Within LDA, cubic Y$_4$Si$_3$ (yttrium silicide) (No. 220) (compare: mixture) is found to have a LDA equilibrium volume of 22.72 Å^3/atom and an E$_f$ (LDA) of -0.797 eV per atom.
Within LDA, MnAl6 (Cmcm) (compare: mixture) is found to have a LDA equilibrium volume of 14.63 Å^3/atom, an E$_f$ (LDA) of -0.176 eV per atom and a maximum local magnetic moment (LDA) of 0.00 μ_B. In the lab, MnAl6 (Cmcm) shows a formation enthalpy of -86.65 kJ/mol.
CaB$_2$O$_4$-I (compare: structure) was studied in LDA, where its LDA equilibrium volume equals 10.43 Å^3/atom and its E$_f$ (LDA) equals -3.010 eV per atom. When it is measured, the volume is 10.98 Å³/atom (diffraction) and the formation enthalpy is -2077 kJ/mol (298 K).
monoclinic Y-Co-Ga compound Y$_4$Co$_4$Ga (No. 12) (compare: mixture) was studied in LDA, where its LDA equilibrium volume equals 17.63 Å^3/atom, its E$_f$ (LDA) equals -0.363 eV per atom and its maximum local magnetic moment (LDA) equals 0.00 μ_B.
Within LDA, Ra2Mg16Ga (R3m) (compare: mixture) is found to have a LDA equilibrium volume of 25.04 Å^3/atom and an E$_f$ (LDA) of -0.050 eV per atom.
Within LDA, Cd2Ge2SbP3 (C2) (compare: mixture) is found to have a LDA equilibrium volume of 23.40 Å^3/atom and an E$_f$ (LDA) of -0.030 eV per atom.
Within LDA, scheelite-type HfGeO$_4$ (compare: mixture) is found to have a LDA equilibrium volume of 10.01 Å^3/atom and an E$_f$ (LDA) of -2.960 eV per atom. In experiments on it, the volume is 10.34 Å³/atom (diffraction).
Ti3B3N (Cmcm) (compare: mixture) was studied in LDA, where its LDA equilibrium volume equals 9.03 Å^3/atom and its E$_f$ (LDA) equals -1.371 eV per atom.
Within LDA, tetragonal Ta$_4$MoC$_4$ (tantalum molybdenum carbide) (No. 87) (compare: mixture) is found to have a LDA equilibrium volume of 11.50 Å^3/atom and an E$_f$ (LDA) of -0.637 eV per atom.
Within LDA, Hf4NbN5 (I4/m) (compare: mixture) is found to have a LDA equilibrium volume of 11.00 Å^3/atom and an E$_f$ (LDA) of -1.975 eV per atom.
GaZr4N3 (P63/mmc) (compare: mixture) was studied in LDA, where its LDA equilibrium volume equals 13.48 Å^3/atom and its E$_f$ (LDA) equals -1.772 eV per atom.
Ti2NbO6 (P-31m) (compare: mixture) was studied in LDA, where its LDA equilibrium volume equals 10.29 Å^3/atom, its E$_f$ (LDA) equals -3.204 eV per atom and its maximum local magnetic moment (LDA) equals 0.00 μ_B.
cubic Ba-Ir-In compound Ba$_3$Ir$_4$In$_4$ (No. 217) (compare: mixture) was studied in LDA, where its LDA equilibrium volume equals 24.58 Å^3/atom and its E$_f$ (LDA) equals -0.341 eV per atom.
Within LDA, monoclinic ordered ZnSnSb$_{1.5}$P$_{0.5}$ (No. 5) (compare: elements) is found to have a LDA equilibrium volume of 27.71 Å^3/atom and an E$_f$ (LDA) of -0.039 eV per atom.
L12 Pt$_3$Nd (compare: structure) was studied in LDA (remark: 4f levels left out), where its LDA equilibrium volume equals 17.31 Å^3/atom and its E$_f$ (LDA) equals -0.834 eV per atom. In the lab, it shows a volume of 16.72 Å³/atom (diffraction).